Simulation summary

Q: What does r2SCAN+D3 give for BaHfSe₃ in Pnma?
A: The theoretical density is 6.65 g/cm³ and the formation energy with respect to competing phases is -20 meV atom⁻¹.

Task: estimate the PBE result for barium disulfide in C2/c.
Answer: mean atomic volume 30.0 Å^3/atom
Measurements on it find a volume of 29.04 Å³/atom (diffraction).

Task: estimate the r²SCAN result for ZnSO4·H2O in C2/c.
Answer: theoretical density 3.36 g/cm³, formation energy with respect to competing phases -26 meV atom⁻¹ and cohesive energy 4.02 eV per atom
When ZnSO4·H2O (C2/c) is measured, the density is 3.28 g/cm³ (288 K).

Task: estimate the r²SCAN result for WFe4CoAl4 in P4/m.
Answer: theoretical density 8.11 g/cm³, cohesive energy 4.78 eV per atom and total DOS at the Fermi energy 0.282 per eV per atom